- orthorhombic barium metaplumbate: r²SCAN gap slope with pressure 5.8 meV/GPa, calculated gap slope with log volume -0.69 eV, calculated least direct gap slope with log volume -0.69 eV, hydrostatic bulk modulus 118 GPa
- triclinic zinc vanadium fluoride ZnVF6 (space group No. 2): r2SCAN+U gap slope with pressure -41.5 meV/GPa, calculated gap slope with log volume 0.95 eV, calculated least direct gap slope with log volume 0.11 eV, log moment slope with log volume 0.00, hydrostatic bulk modulus 22.9 GPa
- tetragonal zinc beryllium oxide Zn3BeO4 (space group No. 121): r²SCAN gap slope with pressure 16.3 meV/GPa, calculated gap slope with log volume -2.71 eV, calculated least direct gap slope with log volume -2.71 eV, hydrostatic bulk modulus 166 GPa
- rhombohedral MnTiF6 (manganese hexafluorotitanate) (space group No. 148): r2SCAN+U gap slope with pressure -94.5 meV/GPa, calculated gap slope with log volume 0.94 eV, calculated least direct gap slope with log volume 0.92 eV, log moment slope with log volume 0.01, hydrostatic bulk modulus 9.9 GPa
- monoclinic Cd2Sn2As3P (space group No. 5): r2SCAN+rVV10 gap slope with pressure 72.4 meV/GPa, calculated gap slope with log volume -4.35 eV, calculated least direct gap slope with log volume -4.35 eV, hydrostatic bulk modulus 60.0 GPa
- monoclinic SrLaNiRuO6 (space group No. 7): r2SCAN+U gap slope with pressure -5.2 meV/GPa, calculated gap slope with log volume 0.83 eV, calculated least direct gap slope with log volume 0.43 eV, log moment slope with log volume 0.13, hydrostatic bulk modulus 160 GPa
- rhombohedral Cu3VTeS3 (space group No. 160): r²SCAN gap slope with pressure 1.9 meV/GPa, calculated gap slope with log volume -0.08 eV, calculated least direct gap slope with log volume -0.66 eV, hydrostatic bulk modulus 44.9 GPa
- hexagonal WSe2 (tungsten diselenide) (space group No. 186): r2SCAN+rVV10 gap slope with pressure -95.7 meV/GPa, calculated gap slope with log volume 3.39 eV, calculated least direct gap slope with log volume -0.58 eV, hydrostatic bulk modulus 35.4 GPa [experimental value: WSe2 (P63/mmc): bulk modulus = 72 GPa]
- tetragonal strontium platinum nitride Sr2PtN2 (space group No. 139): r²SCAN gap slope with pressure -11.4 meV/GPa, calculated gap slope with log volume 0.87 eV, calculated least direct gap slope with log volume 0.73 eV, log moment slope with log volume 0.22, hydrostatic bulk modulus 76.1 GPa
- SnTa2O6 (space group C2/m): r²SCAN gap slope with pressure -83.8 meV/GPa, calculated gap slope with log volume 7.91 eV, calculated least direct gap slope with log volume 8.02 eV, hydrostatic bulk modulus 94.5 GPa
- Rb2Te2 (space group P-62m): r2SCAN+rVV10 gap slope with pressure -103 meV/GPa, calculated gap slope with log volume 1.45 eV, calculated least direct gap slope with log volume 0.08 eV, hydrostatic bulk modulus 14.1 GPa
- triclinic C34H20CaO8 (space group No. 2): r2SCAN+rVV10 gap slope with pressure -275 meV/GPa, calculated gap slope with log volume 1.26 eV, calculated least direct gap slope with log volume 0.38 eV, hydrostatic bulk modulus 4.6 GPa
- monoclinic C3H5ClCu2N4S (space group No. 15): r2SCAN+rVV10 gap slope with pressure 82.6 meV/GPa, calculated gap slope with log volume -2.29 eV, calculated least direct gap slope with log volume -2.26 eV, hydrostatic bulk modulus 27.7 GPa
- monoclinic FeTiO3 (iron(II) titanate) (space group No. 9): r2SCAN+U gap slope with pressure -13.7 meV/GPa, calculated gap slope with log volume 2.43 eV, calculated least direct gap slope with log volume 2.83 eV, log moment slope with log volume 0.05, hydrostatic bulk modulus 178 GPa [experimental value: FeTiO3 (ilmenite, R-3): bulk modulus = 177 GPa (K' fixed at 4, high-pressure X-ray diffraction)]
- orthorhombic Zr6CCl14 (space group No. 64): r²SCAN gap slope with pressure -12.1 meV/GPa, calculated gap slope with log volume 0.29 eV, calculated least direct gap slope with log volume 0.09 eV, hydrostatic bulk modulus 24.0 GPa
- NiGaAlO4 (space group Imma): r2SCAN+U gap slope with pressure 22.9 meV/GPa, calculated gap slope with log volume -5.01 eV, calculated least direct gap slope with log volume -5.01 eV, log moment slope with log volume 0.01, hydrostatic bulk modulus 219 GPa
- troilite iron(II) sulfide: r²SCAN gap slope with pressure -8.4 meV/GPa, calculated gap slope with log volume 0.71 eV, calculated least direct gap slope with log volume 0.61 eV, log moment slope with log volume 0.33, hydrostatic bulk modulus 84.6 GPa [experimental value: bulk modulus = 73 GPa (300 K, compression data)]
- orthorhombic LaInOSe2 (space group No. 39): r²SCAN gap slope with pressure -78.6 meV/GPa, calculated gap slope with log volume 4.87 eV, calculated least direct gap slope with log volume 4.51 eV, hydrostatic bulk modulus 61.9 GPa
- orthorhombic rubidium silver selenide RbAgSe4 (space group No. 19): r2SCAN+rVV10 gap slope with pressure -40.9 meV/GPa, calculated gap slope with log volume 0.80 eV, calculated least direct gap slope with log volume 0.77 eV, hydrostatic bulk modulus 19.5 GPa
- Cu2MnSnTe4 (space group I-42m): r2SCAN+rVV10 gap slope with pressure 24.0 meV/GPa, calculated gap slope with log volume -1.23 eV, calculated least direct gap slope with log volume -1.23 eV, log moment slope with log volume 0.14, hydrostatic bulk modulus 51.1 GPa
- tetragonal copper indium gallium selenide CuInGa4Se8 (space group No. 111): r2SCAN+rVV10 gap slope with pressure 70.1 meV/GPa, calculated gap slope with log volume -3.29 eV, calculated least direct gap slope with log volume -2.86 eV, hydrostatic bulk modulus 46.9 GPa
- A-type yttrium oxide: r²SCAN gap slope with pressure 14.4 meV/GPa, calculated gap slope with log volume -2.12 eV, hydrostatic bulk modulus 147 GPa [experimental value: Y2O3 (C-type cubic bixbyite, Ia-3): bulk modulus = 147 GPa (powder, high-pressure XRD)]
- monoclinic calcium ruthenium oxide Ca2Ru3O8 (space group No. 12): r²SCAN gap slope with pressure -13.0 meV/GPa, calculated gap slope with log volume 1.74 eV, calculated least direct gap slope with log volume 1.90 eV, log moment slope with log volume 0.12, hydrostatic bulk modulus 134 GPa
- triclinic TaSeO5 (space group No. 1): r²SCAN gap slope with pressure 78.3 meV/GPa, calculated gap slope with log volume -2.45 eV, calculated least direct gap slope with log volume -2.08 eV, hydrostatic bulk modulus 31.3 GPa